Within r2SCAN+SOC, Cu2GeTe3 (Imm2, no. 44) (-0.75% uniaxial strain parallel to [001]) is found to have a V/N of 26.8 Å³/atom.
Within PET-OMat-S (machine-learned potential), Ta5V3W2Ru2 (I4mm, no. 107) is found to have an enthalpy of formation of -0.18 eV atom⁻¹.
Mg2Pb2SSe3 (P3m1, no. 156) (at the lattice parameters of Mg2Cd2SSe3) was studied in HSE06 hybrid DFT (remark: without LO-TO splitting), where its highest optical phonon frequency at Γ equals 358 1/cm.
LaRuAs2 (R-3m, no. 166) was studied in optB88-vdW (remark: doubtful: it includes the strain energy of another functional's geometry), where its enthalpy of formation equals -0.72 eV atom⁻¹.
Within r2SCAN+D3(BJ), ordered AlP0.6As0.4 (Imm2, no. 44) (under an applied pressure of 4 GPa) is found to have a calculated Eg of 1.71 eV.
YCrF6 (R-3, no. 148) was studied in DFT (PBEsol), where its total magnetic moment per atom equals 0.38 Bohr magnetons per atom.
Within SevenNet-l3i5 (machine-learned potential), CsRb2Na3As2 (R-3m) is found to have an enthalpy of formation of -0.31 eV atom⁻¹.
Mg2SiO4 (P-3m1, no. 164) was studied in DFT (PBEsol) (remark: without LO-TO splitting), where its highest optical phonon frequency at Γ equals 957 1/cm. Measurements on Mg2SiO4 (spinel, Fd-3m) find a highest zone-centre phonon of 837 cm⁻¹ (powder, micro-Raman).
Ga2Sc2AlN5 (R3m) was studied in BEEF-vdW, where its CBM effective mass equals 0.37 m₀.
Within r2SCAN+rVV10, Pb2TeBr2 (R-3m, no. 166) (remark: without LO-TO splitting) is found to have a highest optical phonon frequency at Γ of 133 1/cm.
LaInSeS (Pm, no. 6) was studied in DFT (PBEsol), where its shear modulus (VRH average) equals 34.50 GPa, its Hill-averaged Young's modulus equals 87.26 GPa, its VRH Poisson's ratio equals 0.265, its longitudinal wave velocity of the polycrystalline aggregate equals 4.177 km/s, its shear sound speed (polycrystalline) equals 2.362 km/s and its Debye temperature from elastic wave velocities equals 269.3 K.
Within DFT (PBEsol), Ag2TiCl6 (R-3) is found to have a lowest ω_opt(Γ) (< 0 if imaginary) of 35.29 1/cm, an average ε∞ of 5.969 and a directionally averaged long-wavelength refractive index of 2.443.